Calculated properties

formula & symmetry & case & method & volume [Å³ per atom] & experiment \\
\hline
BiSb$_3$STe$_5$ & R3m, rhombohedral & - & optB88-vdW & 32.4 & - \\
ilmenite-type ZnSiO3 & R-3 & - & MS1 & 9.1 & ZnSiO3 (C2/c): volume = 11.05 Å³/atom (diffraction) \\
Zn$_2$SeTe & Pmmn, orthorhombic & - & PET-OMAD-S (machine-learned potential) & 20.5 & - \\
ScZn$_2$SbO$_6$ & R3, rhombohedral & +1.2% axial strain in the [0001] direction & PBEsol & 11.1 & - \\
In$_2$SnBi$_2$ & C2/m, monoclinic & +1% isotropic strain within the (100) plane & PBEsol & 28.6 & - \\
BaSr$_2$CaS$_4$ & Cmmm, orthorhombic & - & HSE06 & 27.7 & - \\
Be2Si2PBi3 & C2 & - & r2SCAN+D4 & 24.0 & - \\
scheelite-type LuVO$_4$ & I4$_1$/a, tetragonal & P = 20 GPa & SevenNet-l3i5 (machine-learned potential) & 10.4 & LuVO4 (I41/amd) at ambient pressure: volume = 12.80 Å³/atom (298 K, diffraction) \\